Simulation summary

Compound; Symmetry; Case; Method; Remark; Result; observed
rock-salt caesium fluoride; -; under 2 GPa pressure; DFT (LDA); -; volume per atom 24 Å³ per atom; CsF (Fm-3m) at ambient pressure: volume 27.11 Å³/atom (diffraction)
CdZnCl2Br2; Cm; +1% biaxial strain in the (100) plane; PBE+D3(BJ); doubtful; direction-averaged hole mass mh (harmonic mean) 1.166 mₑ; -
GeTi3O8; P312; -1.5% uniaxial strain along [0001]; PET-OMat-S+D3(BJ) (machine-learned potential); -; volume per atom 22 Å³ per atom; -
CaMnN2; P63/mmc; +1.5% biaxial strain in the (11-20) plane; PET-OMat-S (machine-learned potential); -; "strain-induced change in total energy 6.333 meV/atom; mean in-plane normal stress in the tension-positive convention 5.908 GPa"; -
w-aluminium nitride; -; biaxially strained by +2.4% in the (11-20) plane; DFT-PBEsol; -; minimum optical phonon frequency ω_min at the Γ point (imaginary modes negative) 227.8 cm-1; -
ZnCdSn4O6; Cm; -; RPBE; -; theoretical smallest direct gap 1.449 eV; -
TaNbO5; I4mm; at 4 GPa; DFT-PBEsol; -; electron effective mass m* 0.38 mₑ; -
beta-NbRu; -; -; DFT-PBE; -; "average DOS within approximately ±0.2 eV of the Fermi level 1.471 states/eV per atom; mean Fermi speed 3.413 10⁵ m/s"; -
Hf2V3N5; R-3m; -0.8% biaxial strain in the (0001) plane; DFT-PBEsol; -; theoretical energy gap 0.0 eV; -
Sn2ScTaO6; Amm2; -; DFT-PBE; -; direction-averaged hole mass mh (harmonic mean) 0.601 mₑ; -
NaCaSb; P4/nmm; -; LDA (VWN); -; electron effective mass m* 0.44 mₑ; -
NbW; R-3m; -; DFT-PBE; -; "D_calc 13.11 g/cc; mean nearest-neighbor separation 2.816 Å; lattice constant a 2.816 Å; c lattice constant 15.31 Å; shortest interatomic distance involving W 2.816 Å"; -